First-principles data

Y2CoAu in P4/mmm; r²SCAN; largest spin moment within a sphere: 1.57 μB
La<sub>2</sub>Co<sub>2</sub>In<sub>2</sub>C in C2/m; r²SCAN; largest spin moment within a sphere: 0.58 μB
SrGaIrO<sub>5</sub> in C2/c; r²SCAN; largest spin moment within a sphere: 0.70 μB
LaY<sub>2</sub>Sb<sub>2</sub> in P4/mbm; r²SCAN+rVV10; largest spin moment within a sphere: 0.19 μB; best other order less best altermagnet: -9.8 meV per magnetic atom
Rb<sub>3</sub>Cu<sub>2</sub>Br<sub>7</sub> in Ccce; r²SCAN+U+rVV10; largest spin moment within a sphere: 0.38 μB; best other order less best altermagnet: -14 meV per magnetic atom
Ag2SiF7 in C2/c; r²SCAN+rVV10; largest spin moment within a sphere: 0.26 μB; best other order less best altermagnet: -1.5 meV per magnetic atom
FrLuMnSe<sub>3</sub> in Cmcm; r²SCAN+rVV10; largest spin moment within a sphere: 4.12 μB
Y4MgFe in C2/m; r²SCAN; largest spin moment within a sphere: 2.32 μB
BaLaNiNbO<sub>6</sub> in P1; r²SCAN+U; largest spin moment within a sphere: 1.71 μB
Ce<sub>2</sub>SiCl<sub>2</sub> in R-3m; r²SCAN+rVV10; largest spin moment within a sphere: 1.01 μB
TlMn(BO<sub>3</sub>)<sub>2</sub> in P-1; r²SCAN+U; largest spin moment within a sphere: 3.39 μB
CaLaFeO4 in I4mm; r²SCAN+U; largest spin moment within a sphere: 3.84 μB
Ti<sub>2</sub>Ge in Pnma; r²SCAN; largest spin moment within a sphere: 0.47 μB; best other order less best altermagnet: -3.2 meV per magnetic atom
Mn<sub>5</sub>Si<sub>3</sub> in I4/mcm; r²SCAN; largest spin moment within a sphere: 3.12 μB; best other order less best altermagnet: -65 meV per magnetic atom [experimental value: Mn5Si3 (P63/mcm): ordered moment 2.3 μB (for Mn, the largest of the sites' moments)]
Sr<sub>4</sub>Fe<sub>4</sub>O<sub>11</sub> in Pnnm; r²SCAN+U; largest spin moment within a sphere: 3.64 μB; mean spin splitting in the top 1 eV of filled states: 0.022 eV; mean spin splitting in the bottom 1 eV of empty states: 0.027 eV; best other order less best altermagnet: 3.0 meV per magnetic atom [experimental value: Sr4Fe4O11 (orthorhombic oxygen-vacancy-ordered perovskite, Cmmm): ordered moment 3.55 μB (powder, for Fe, neutron diffraction)]
Ti<sub>4</sub>Cu<sub>3</sub>Ga<sub>2</sub> in C2/m; r²SCAN; largest spin moment within a sphere: 0.74 μB